Simulation summary

magnesium hafnate (MgHfO$_{3}$) (space group R$\bar{3}$, no. 148) was studied in SevenNet-l3i5 (machine-learned potential), where its c$_{44}$ equals 62.11 GPa, its Voigt-Reuss-Hill Poisson ratio ν$_{VRH}$ equals 0.293, its polycrystalline P-wave velocity equals 5.747 km s⁻¹, its S-wave velocity of the polycrystalline material equals 3.108 km s⁻¹ and its elastic-constant Debye temperature T$_{D}$ equals 454.6 K. Within r2SCAN meta-GGA, Au5Sn (space group R32) is found to have a unit-cell parameter a of 5.103 Å and a length of lattice vector c of 14.67 Å. In the lab, it shows a = 5.092, c = 14.333 Å (diffraction).